Calculated properties

Formula; Symmetry; Functional; Calculated band gap [eV]; experiment
MgPd3Au2; Cmmm; HSE; 0.00; -
RbCu(BF4)2; R-3; HSE; 4.33; -
Rb2Ce2PuS6; C2/m; HSE; 0.88; -
Ti6Ir5Ge; C2/m; r²SCAN; 0.00; -
Sr2CrNbO6; C2/m; HSE; 3.40; Sr2CrNbO6 (Fm-3m): band gap 2.36 eV (diffuse reflectance)
KAg2FeV2O8; P-3; HSE; 3.16; -
ScP3O9 (scandium metaphosphate); Cc; HSE; 7.34; -
Bi4V2O11; P-1; GW (G₀W₀@r2SCAN); 3.72; -
CaNi6B4; P-3m1; r²SCAN; 0.00; -
HfZrIr2; Cmcm; r²SCAN; 0.00; -
Na2Ge3P3; C2/m; HSE; 1.73; -
Co3Se4O10Cl2; C2/m; r2SCAN+U; 3.24; -
Sc8CTe4Se3; R-3m; r²SCAN; 0.00; -
AuCu3-type YSn3; -; r²SCAN; 0.00; -
AgBiCr2O8; I-4; r²SCAN; 1.56; -
Mg2Cu2In; P4/mbm; r²SCAN; 0.00; -
CsMgScI6; P312; HSE; 3.52; -
AlCr4Te8; F-43m; HSE; 0.00; -
C9H6BrNO2; P21/c; HSE; 3.87; -
Gd4BCl5; C2/m; HSE; 0.00; -
Cs2LiAu3F12; R-3; HSE; 4.60; -
BaSnS2; Pm; HSE; 1.29; BaSnS2 (monoclinic, P21/c): band gap 2.4 eV
C10H10FN2O2V; C2/c; HSE; 4.87; -
KCaRhH6; F-43m; HSE; 4.26; -
Cs2PtCl4F2; I4/mmm; HSE; 3.20; -
Zn3BeS4; I-42m; GW (G₀W₀@r2SCAN); 4.42; -
Ca6PdAg3; P21/m; r²SCAN; 0.00; -
rhodonite (CaMn4Si5O15); -; HSE; 4.35; -
Fr2PtO2; I4/mmm; HSE; 2.92; -
C14H16O5; P-1; HSE; 4.44; -
Li3NbO4 (lithium orthoniobate); Pmn21; HSE; 6.95; -
tavorite-type Fe(SO4)(OH); C2/c; HSE; 3.80; -